Ga3InP3Sb (Pmm2)
functional: DFT-LDA
mass density: 4.935 g/cm3
average nearest-neighbour interatomic distance: 2.411 Å
a: 3.975 Å
b-axis lattice constant: 4.004 Å
c: 11.39 Å
In-site bond length averaged over the 4 nearest neighbours: 2.607 Å

BiSbSeTe2, isolated sheet
functional: DFT (PBEsol)
heat of formation: -0.2 eV atom⁻¹

TaW3S8 (Pmm2)
functional: r2SCAN meta-GGA
DOS near EF (about ±0.4 eV): 0.201 states/eV per atom

Hg4S2SeTe (P1), P1 atomic arrangement with 50% mixed pairs
functional: PET-OMat-S (machine-learned potential)
energy per atom referenced to the Cm-ordered phase with 46% unlike pairs: -4.352 meV/atom

Cu
functional: TPSS
DOS near EF (about ±0.2 eV): 0.295 states/eV per atom
average band velocity magnitude at EF: 11.08 10⁵ m/s
shear modulus (VRH average): 60.90 GPa
polycrystalline Young's modulus (Hill): 162.2 GPa
c11: 201.3 GPa
c12: 140.8 GPa
experiment: shear modulus 44 GPa (fcc), Young's modulus 120 GPa (hard drawn), C11 168.3 GPa (single crystal, 298 K), C12 121 GPa (single crystal, 300 K)

TaO2F (P42/mmc), +3% (001) biaxial strain, out-of-plane dimension fixed
functional: DFT (PBE)
average nearest-neighbour interatomic distance: 1.995 Å
shortest bond length from O to its first coordination sphere: 1.942 Å
longest O–neighbour distance in the first coordination sphere: 2.048 Å

WReS4 (P-6m2)
functional: r2SCAN meta-GGA
total magnetic moment per atom: 0.2 Bohr magnetons per atom

Ge2TeSe, sheet, +1% uniaxial strain along a shortest lattice vector
functional: DFT (PBE)
E_vac − E_CBM: 3.6 eV

Fe3CoNi8 (P2/m), -1.5% (010) biaxial strain
functional: DFT-LDA
longest Ni–neighbour distance in the first coordination sphere: 2.449 Å
relative change in the (010) interplanar spacing: 1.735 %

TaMoS4 (Cm), +1.5% (100) biaxial strain
functional: PBE+D3(BJ)
longest Mo–neighbour distance in the first coordination sphere: 2.429 Å
relative change in the (100) interplanar spacing: -0.527 %

Cu3In5 (Pm), -1.5% (001) biaxial strain
functional: PET-OMat-S (machine-learned potential)
mean atomic volume: 21 Å³ per atom

Pt2Te2SeS (Pm)
functional: DFT (PBE)
mass density: 9.204 g/cm3
average nearest-neighbour interatomic distance: 2.567 Å
a: 5.169 Å
b-axis lattice constant: 3.904 Å
c: 6.763 Å
∠(a, c) of the conventional cell: 90.17 degrees

Zr4SiC (Imma), +1.6% biaxial strain in the (001) plane, other dimensions held
functional: DFT (PBEsol)
average nearest-neighbour interatomic distance: 2.349 Å
shortest bond length from Si to its first coordination sphere: 2.570 Å
longest Si–neighbour distance in the first coordination sphere: 2.589 Å

GaAs, lattice parameters set to GaP values
functional: revPBE
remark: without LO-TO splitting
top zone-centre optical mode: 293 1/cm
experiment: unstrained GaAs (F-43m): highest zone-centre phonon 269.1 cm⁻¹ (polycrystal, 295 K, micro-Raman)

WPCl, isolated sheet
functional: HSE06@PBE
remark: doubtful: the step to a band edge, which was taken from another method's bands, may not hold here
calculated minimum direct band gap: 1.640 eV

CuFeCl4, sheet
functional: DFT (PBE)
total magnetic moment per atom: 0.8 Bohr magnetons per atom

Fe5Co6Pt2Ni (P4mm)
functional: DFT (PBEsol)
a: 2.803 Å
c: 20.50 Å
mass density: 11.15 g/cm3
average nearest-neighbour interatomic distance: 2.423 Å

SbTaS4 (Cm), at a pressure of 4.5 GPa
functional: PBE+D3(BJ)
DOS near EF (about ±0.2 eV): 0.260 states/eV per atom

TaHf2C3 (Immm)
functional: SCAN
DOS near EF (about ±0.2 eV): 0.212 states/eV per atom

HfO2 (P42/nmc), +3% uniaxial strain along [001]
functional: HSE06@PBE
calculated minimum direct band gap: 6.595 eV
experiment: unstrained HfO2 (monoclinic, P21/c): smallest direct gap 5.61 eV (powder, 300 K, diffuse reflectance)

ZrPbGeSiO8 (P2)
functional: MACE-MPA-0 (machine-learned potential)
heat of formation: -2.1 eV atom⁻¹

CaZnPI (R3m)
functional: DFT (PBE)
heat of formation: -1.0 eV atom⁻¹

SnO2 (P3221)
functional: PET-OMat-S (machine-learned potential)
mean atomic volume: 18 Å³ per atom
experiment: SnO2 (P42/mnm): volume 11.92 Å³/atom (diffraction)

NaMgBO3 (C2/c)
functional: PBE+D3(BJ)
harmonic mean of the directional hole effective masses: 1.606 m_e

wurtzite SiGe (P63mc), -1.5% [11-20] uniaxial strain
functional: PW91
total energy per atom referenced to zero strain: 2.352 meV/atom
uniaxial tensile stress (negative in compression): -2.264 GPa

Cu2SeTe (P-6m2), +1.6% uniaxial strain along [0001], other dimensions held
functional: DFT (PBEsol)
remark: without LO-TO splitting
top zone-centre optical mode: 177 1/cm

LiSr2CBr (P4/mmm)
functional: PET-OMAD-S (machine-learned potential)
remark: without LO-TO splitting
top zone-centre optical mode: 557 1/cm

La2CrO6 (I-42m)
functional: DFT (PBEsol)
mass density: 5.086 g/cm3
average nearest-neighbour interatomic distance: 1.981 Å
a: 4.239 Å
c: 15.47 Å
Cr-site bond length averaged over the 4 nearest neighbours: 1.642 Å

Sr2HfZrO6 (I4/m)
functional: TPSS
me*: 0.66 m_e

HfMoN2 (P-6m2), -2% (0001) biaxial strain
functional: PET-MAD-S 1.6 (machine-learned potential)
mean atomic volume: 10 Å³ per atom

thortveitite-type Mg2As2O7 (C2/m), +1.5% biaxial strain in the (010) plane
functional: DFT (PBEsol)
calculated Eg: 3.1 eV

ZrNi6Ge3Si3 (P-6m2)
functional: DFT (PBEsol)
DOS near EF (about ±0.4 eV): 0.593 states/eV per atom